Computed values

PBEsol run on zinc-blende ZnS (space group F-43m), +1.2% shear strain between [001] and [110] (remark: without LO-TO splitting) finished: top optical phonon = 280 cm⁻¹ [measured: unstrained ZnS (F-43m): highest zone-centre phonon = 277 cm⁻¹ (Raman scattering at room temperature)]
PET-MAD-S 1.6 (machine-learned potential) run on B1 ScN, -1.2% uniaxial strain along [110] (remark: without LO-TO splitting) finished: top optical phonon = 381 cm⁻¹ [measured: ScN (Fm-3m): highest zone-centre phonon = 340.7 cm⁻¹ (film, spectroscopic ellipsometry)]
SevenNet-l3i5 (machine-learned potential) run on monoclinic PNbSb2O10 (space group Pm) (remark: without LO-TO splitting) finished: top optical phonon = 954 cm⁻¹
PBEsol run on trigonal Ti2Si3C5 (space group P3m1), +0.5% uniaxial strain along [0001] (remark: without LO-TO splitting) finished: top optical phonon = 845 cm⁻¹